DFT results

crystal; symmetry; case; method; remark; result; observed
CdNiCs6O2; P-6m2, hexagonal; -1% equibiaxial strain in (10-10); GGA-PBE; -; magnetization M 0.01 μB/atom; -
Mo3WSe8; Pmm2, orthorhombic; +1.5% equibiaxial strain in (010); GLLB-SC; -; average electron effective mass 0.68 mₑ; -
In6NSb5; P-4m2, tetragonal; -; GGA-PBE; -; heat of formation 0.07 eV/atom; -
HfP2S6; Fdd2, orthorhombic; +1% equibiaxial strain in (001); r²SCAN; -; "directionally averaged hole effective mass (harmonic mean) 1.676 mₑ; strain-induced change in total energy 0.224 meV atom⁻¹; mean in-plane stress σ∥ (positive = tensile) 0.205 GPa"; -
PbV3; P63/mmc, hexagonal; +1% equibiaxial strain in (0001); WC; -; DOS near EF (about ±0.2 eV) 1.342 states/eV per atom; -
SnCo2Au; P-6m2, hexagonal; -; r²SCAN; -; magnetization M 0.71 μB/atom; -
Al2Co3Ti; P-3m1, trigonal; -; EAM (force field); -; "elastic constant C11 179.4 GPa; elastic constant C12 96.16 GPa; elastic constant C13 71.03 GPa; elastic constant C33 212.8 GPa; elastic constant C44 17.02 GPa"; -
PtCoFe2; Cmcm, orthorhombic; -; GGA-PBEsol; -; cell volume per atom 12.2 A^3/atom; -
corundum V2O3; R-3c, rhombohedral; P = 15 GPa; revPBE; -; calculated energy band gap 0.00 eV; V2O3 (monoclinic, antiferromagnetic insulator, C2/c) at ambient pressure: band gap 0.75 eV (single crystal, optical conductivity)
PbZnSSe; P3m1; +1.5% uniaxial strain along [0001]; rev-vdW-DF2; without LO-TO splitting; top zone-centre optical mode 258 cm^-1; -
In5Ag4Au3; P3m1, trigonal; +1% biaxial strain parallel to (0001), zero out-of-plane strain; optB88-vdW; -; DOS near EF (about ±0.4 eV) 0.343 states/eV per atom; -
Bi2CuLiS6; R3, rhombohedral; -; GGA-PBE; -; cell volume per atom 22.7 A^3/atom; -